Nb3TaN4 (space group Pmm2, No. 25), -3% equibiaxial strain in (001)
functional: PET-OMAD-S (machine-learned potential)
strain energy Es: 33.88 meV/atom
average in-plane stress (tensile positive): -17.88 GPa

GeSi3 (space group P2/m), -0.8% biaxial strain in the (100) plane
functional: Tersoff (force field)
frequency of the lowest Γ-point optical mode (negative values denote imaginary frequencies): 135.3 cm-1

GeSi7 (space group R3, No. 146), +2.4% equibiaxial strain in (0001)
functional: GGA-PBEsol
a-axis lattice constant: 9.620 Å
cell parameter along the c axis: 5.661 Å
theoretical density: 2.956 g cm⁻³
avg. NN distance rNN: 2.362 Å
min. Si–1NN distance: 2.345 Å
longest Si bond length in the first coordination shell: 2.463 Å

wurtzite GaP
functional: GFN1-xTB (tight binding)
stiffness matrix element C44: 31.73 GPa
ν (Hill average): 0.265
empirically estimated Vickers hardness: 5.829 GPa
vL (polycrystal): 5.701 km s⁻¹
S-wave velocity of the polycrystalline material: 3.225 km s⁻¹
elastic Debye temperature θD: 378.1 K
measured: GaP (F-43m): Poisson's ratio = 0.244 (isotropic average of measured elastic constants), longitudinal speed of sound = 6.3 km/s, transverse speed of sound = 3.75 km/s; GaP (zincblende, F-43m): hardness = 940 kgf/mm², Debye temperature = 445 K

MoTaN2 (space group P-6, No. 174)
functional: MACE-MPA-0 (machine-learned potential)
modulus of rigidity (Hill average): 63.71 GPa
Young's modulus E in the Hill approximation: 177.1 GPa
stiffness matrix element C11: 348.3 GPa
stiffness matrix element C12: 281.8 GPa
stiffness matrix element C13: 182.7 GPa
stiffness matrix element C33: 429.8 GPa

Zr2HfLi (space group Pmm2, No. 25)
functional: GGA-PBEsol
volume per atom: 21 Å³ per atom

Mg2CuV2O8 (space group P21/c)
functional: r2SCAN meta-GGA
net magnetization: 0.1 Bohr magnetons per atom

GeSi4 (space group R3m), -1% biaxial strain in the (10-10) plane
functional: GGA-PBEsol
hole eff. mass (directional harmonic avg.): 0.196 m_e
strain energy Es: 2.617 meV/atom
average in-plane stress (tensile positive): -2.015 GPa

Ti3HfN4 (space group Cmmm, No. 65), +2% equibiaxial strain in (001)
functional: GGA-PBEsol
a-axis lattice constant: 6.176 Å
cell parameter along the b axis: 8.751 Å
cell parameter along the c axis: 3.001 Å
theoretical density: 7.741 g cm⁻³
avg. NN distance rNN: 2.144 Å
min. Hf–1NN distance: 2.189 Å

rutile ZnF2 (space group P42/mnm), +1.6% uniaxial strain along [100], other dimensions held
functional: HSE06@PBE
calculated bandgap: 6.0 eV
measured: unstrained ZnF2 (P42/mnm): band gap = 7.0 eV

Ru2GeSi (space group P2_1, No. 4), +1.5% uniaxial deformation along [010]
functional: GGA-PBE
frequency of the lowest Γ-point optical mode (negative values denote imaginary frequencies): 128.4 cm-1

TiZrCa2O6 (space group P4/mmm, No. 123), at the lattice parameters of Sr2ZrTiO6
functional: GGA-PBE
calculated smallest valence-to-conduction band gap at the same k-point: 1.957 eV